Simulation summary

Compound & Space group & Case & expt. & Functional & Calculated smallest direct gap [eV] \\
\hline
orthorhombic MgCdZn$_{2}$O$_{4}$ & Amm2 & uniaxially strained by +0.75% along [010] & - & DFT (PBE) & 0.728 \\
tetragonal PbCaSn$_{2}$O$_{6}$ & I$\bar{4}$2m & - & - & HSE06@PBE & 3.732 \\
anatase titanium(IV) oxide & - & - & smallest direct gap 3.5 eV (anatase) & DFT (PBEsol) & 2.387 \\
monoclinic W$_{3}$MoS$_{4}$Se$_{4}$ & Cm & biaxially strained by +1.6% in the (100) plane, cell otherwise fixed & - & PW91 & 1.376 \\
Y3AlN4 & P3m1 & - & - & DFT (LDA) & 2.109 \\
orthorhombic tin(II) oxide & Pmn2$_{1}$ & under biaxial strain of +2.4% in the (010) plane & unstrained SnO (P4/nmm): smallest direct gap 2.5 eV & SCAN & 2.502 \\
monoclinic Sn$_{2}$OF$_{2}$ & C2/m & uniaxially strained by -2.25% along [001] & - & rev-vdW-DF2 & 2.583 \\
tetragonal SrPbZr$_{2}$O$_{6}$ & I$\bar{4}$2m & uniaxially strained by +3% along [100] & - & PBE0@PBE & 5.846 \\
monoclinic gallium monoselenide & C2/m & - & GaSe (phase not stated): smallest direct gap 2.11 eV (77 K, at zone centre, electroreflectance) & TASK & 2.614 \\
Sc2AlN3 & P-3m1 & - & - & DFT (r2SCAN) & 2.290 \\
silicon monophosphide & - & ultrathin sheet & - & PBE0@PBE & 3.212 \\
cubic perovskite ScLaO$_{3}$ & - & in the unit cell of ScInO$_{3}$ & unstrained ScLaO3 (Pnma): band gap 6.0 eV (onset of optical conductivity) & revPBE & 2.882 \\